First-principles data

Q: What does DFT-r2SCAN give for Ba2AlGe2 (Ibam)?
A: The rigidity modulus is 17 GPa and the elastic modulus is 45 GPa.

Q: What does r2SCAN+rVV10 give for Bi$_{3}$Pt$_{2}$Te (P-3m1, #164)?
A: The rigidity modulus is 22 GPa and the elastic modulus is 57 GPa.

Q: What does DFT-r2SCAN give for LaMg4Cu2 (P42/mnm)?
A: The rigidity modulus is 23 GPa and the elastic modulus is 61 GPa.

Experiment gives CrSi2 (P6222) a shear modulus of 147 GPa and a Young's modulus of 354.6 GPa (single crystal).
Task: estimate the DFT (LDA) result for C40 chromium disilicide (P6$_{2}$22, #180).
Answer: rigidity modulus 173 GPa and elastic modulus 411 GPa

Task: estimate the DFT-r2SCAN result for BeZr$_{4}$N$_{2}$ (Cmcm, #63).
Answer: rigidity modulus 115 GPa and elastic modulus 283 GPa

Q: What does r2SCAN+rVV10 give for Sc3S (Cmcm)?
A: The rigidity modulus is 52 GPa and the elastic modulus is 126 GPa.

Q: What does DFT-r2SCAN give for GaCoFe$_{14}$ (Cmmm, #65)?
A: The rigidity modulus is 79 GPa and the elastic modulus is 206 GPa.

Task: estimate the r2SCAN+rVV10 result for Th$_{3}$AsSe$_{2}$ (C2/c, #15).
Answer: rigidity modulus 36 GPa and elastic modulus 98 GPa

Q: What does r2SCAN+rVV10 give for Cu$_{2}$TlTe$_{2}$ (I4/mmm, #139)?
A: The rigidity modulus is 16 GPa and the elastic modulus is 43 GPa.

Task: estimate the DFT-r2SCAN result for MnCo3Ga2 (Cmmm).
Answer: rigidity modulus 91 GPa and elastic modulus 231 GPa

Q: What does DFT-r2SCAN give for Ti3Al7 (Cmmm)?
A: The rigidity modulus is 85 GPa and the elastic modulus is 204 GPa.

Task: estimate the r2SCAN+rVV10 result for Bi$_{4}$Ba$_{3}$ (Cmcm, #63).
Answer: rigidity modulus 17 GPa and elastic modulus 44 GPa